PBE run on rocksalt thulium monosulfide finished: bulk elastic modulus = 104 GPa
r2SCAN run on Cr₂ReB [Cmcm] finished: magnetic moment = 0.0 μB per atom
r2SCAN run on ZnS (zinc sulfide) [I-43d] finished: average volume per atom = 19 Å³ per atom; vs observed: ZnS (10-layer polytype, P63mc): volume 19.76 Å³/atom (diffraction)
G0W0@r2SCAN, before the exciton run on elpasolite (dipotassium sodium hexafluoroaluminate) finished: calculated fundamental gap from G0W0 without electron–hole interaction = 12.38 eV
r2SCAN run on LiSbO₃ (lithium antimonate) [Fddd] finished: calculated electronic band gap = 3.5 eV
PBE run on C15 GdMg₂ finished: calculated density = 4.29 g cm⁻³, formation energy with respect to competing phases = 1 meV/atom, cohesion energy = 2.32 eV per atom, N(E_F) = 1.32 per eV per atom
DD-r2SCANH run on α-scandium oxyhydroxide finished: calculated electronic band gap = 7.9 eV
r2SCAN run on Ta₂CuSnAs₄ [I-42m] finished: shear modulus = 12 GPa, Young's modulus = 33 GPa
PBEsol+DMFT at 600 K with a fixed double counting run on Fe₃Ir₃Ga₂ [I-42d] finished: magnetic-ion PDOS normalized to the total DOS at the poorer DMFT gap edge (0 when the gap is absent or determined by a wide band) = 0.0 %, mean persistent Fe moment (DMFT) = 2.4 μ_B
PBEsol+DMFT at 600 K with a fixed double counting, paramagnetic run on Na₂Ti₂As₂O [I4/mmm], double counting: fixed, kelvin: 600 finished: energy gap from paramagnetic DMFT = 0.0 eV, m*/m_DFT from DMFT = 1.5, Sommerfeld constant per formula unit calculated within DMFT = 14.5 mJ/(mol K²), max. long-lived local moment m_z (DMFT, PM phase) = 0.4 μ_B, largest instantaneous local magnetic moment along one axis from DMFT = 1.52 μ_B
HSE06 run on ZnIn2Te4 [I-4] finished: calculated smallest valence-to-conduction band separation at the same k-point = 1.71 eV, calculated density = 5.55 g cm⁻³, formation energy with respect to competing phases = -25 meV/atom; vs observed: smallest direct gap 1.87 eV (reflectivity), density 5.83 g/cm³ (defect chalcopyrite)
HSE06 run on Na₃Tl₅S₈ [P422] finished: calculated electronic band gap = 2.1 eV
HSE06 run on NaLiO [P-43m] finished: calculated electronic band gap = 4.7 eV
r2SCAN+rVV10 run on Mg₃Be₂Te₅ [Cmc2₁] finished: calculated electronic band gap = 3.1 eV
r2SCAN run on VMnSi₄ [P4/mmm], spin polarisation off finished: bulk elastic modulus = 201 GPa
r2SCAN run on NpCu₂Si₂ [I4/mmm] finished: average volume per atom = 16 Å³ per atom
a learned potential, harmonic, on a structure that the potential relaxed and DFT didn't run on Na₂CdGeSe₄ [Pc] finished: minimum optical mode frequency at Γ from a machine-learning force field (MLFF, imaginary modes negative) = 34 cm-1, highest Γ-point phonon frequency without LO-TO splitting (machine-learning potential) = 303 cm-1, lowest vibrational wavenumber among modes that double the unit cell (machine-learned force field, negative when imaginary) = -20 cm-1, imaginary soft-mode frequency from an ML potential (most negative value, 0 if none) = -20 cm-1, highest phonon frequency from a machine-learned interatomic potential = 313 cm-1
HSE06 run on Li₇O₂N [R3m] finished: average volume per atom = 8 Å³ per atom
HSE06 run on CsCu3S2 [P-3m1] finished: calculated electronic band gap = 2.9 eV
HSE06 run on K₃TlV₂O₈ [P-3m1] finished: calculated electronic band gap = 4.2 eV
r2SCAN run on BBi₃N [P2], spin polarisation off finished: enthalpy of formation = -0.5 eV per atom
HSE06 run on Cs₂PbSn [Cmm2] finished: calculated electronic band gap = 0.7 eV
r2SCAN+D4 run on AlSi2O5(OH) [P1], no spin finished: average volume per atom = 13 Å³ per atom
r2SCAN run on Ra₉Pr₄W₁₁O₄₈ [P1] finished: bulk elastic modulus = 67 GPa
r2SCAN+U run on elpasolite Cs₂KCoF₆ finished: enthalpy of formation = -2.8 eV per atom
r2SCAN run on Sc₂Ni₃As [P6₃/mmc] finished: average volume per atom = 14 Å³ per atom
r2SCAN run on moganite (silica) finished: calculated density = 2.63 g cm⁻³, formation energy with respect to competing phases = -388 meV/atom, cohesion energy = 6.47 eV per atom; vs observed: SiO2 (amorphous, fused quartz fiber): density 2.2 g/cm³; SiO2 (phase not stated): cohesive energy 433 kcal/mol
r2SCAN+rVV10 run on U3TaSb5 [P63/mcm] finished: enthalpy of formation = -0.5 eV per atom
PBE run on BaSr₂V₂O₈ [R-3m] finished: calculated smallest valence-to-conduction band separation at the same k-point = 3.78 eV
r2SCAN+rVV10 run on YBiS3 [Pnma] finished: magnetic moment = 0.0 μB per atom
r2SCAN+U+rVV10 run on KVWCl6 [P-6] finished: max. atomic moment = 2.42 μ_B, magnetisation μ_0M = 0.00 T, ferromagnetic stabilization energy relative to the lowest competing magnetic order = -167 meV per magnetic atom
r2SCAN+rVV10 run on CoAu₃Cl₆ [C2/m] finished: magnetic moment = 0.0 μB per atom